compound  space group  system  experiment  method  remark  result
BaEr$_{2}$PdO$_{5}$  #71  -  -  DFT (PBEsol)  -  formation energy -2.45 eV per atom
AgSc$_{4}$AlSe$_{8}$  #111  -  -  DFT (PBEsol)  without LO-TO splitting  highest zone-center phonon 351 cm⁻¹
Cu3Se2  R32  at 8 GPa  Cu3Se2 (P-421m) at ambient pressure: volume = 17.54 Å³/atom (diffraction)  DFT (PBEsol)  -  volume 15.0 Å³ per atom
Pt$_{6}$GeSi$_{2}$  #69  -  -  PET-OMAD-S (machine-learned potential)  -  formation energy -0.62 eV per atom
C$_{13}$H$_{9}$BrN$_{2}$O$_{2}$Se  #14  -  -  r2SCAN+D3(BJ)  -  mean distance from the Se site to its 2 nearest neighbours 1.786 Å
NiPtBi$_{3}$  #11  -0.75% uniaxial strain along [001]  -  PET-OMAD-S (machine-learned potential)  -  energy relative to the unstrained cell 0.243 meV/atom; uniaxial stress, positive in tension -0.444 GPa
CuGePSe  #160  +1.5% biaxial strain in the (10-10) plane, other dimensions held  -  SevenNet-l3i5 (machine-learned potential)  -  energy relative to the unstrained cell 4.360 meV/atom; mean in-plane stress, positive in tension 2.148 GPa
LaRuAl  #12  -  -  HSE06 hybrid DFT  -  density of states within about 0.2 eV of the Fermi level 0.444 states/eV per atom
Al5P2AsSb2  R3m  -  -  PET-MAD-S 1.6 (machine-learned potential)  -  formation energy -0.45 eV per atom
C10H6As4O4  Fmmm  -  -  r2SCAN meta-GGA  doubtful: it includes the strain energy of another functional's geometry  formation energy -0.14 eV per atom
MoPd$_{12}$  #204  -  -  DFT (PBEsol)  -  bulk modulus 191 GPa
Cr$_{2}$NiPt$_{5}$  #139  -  -  DFT (PBEsol)  -  computed band gap 0.00 eV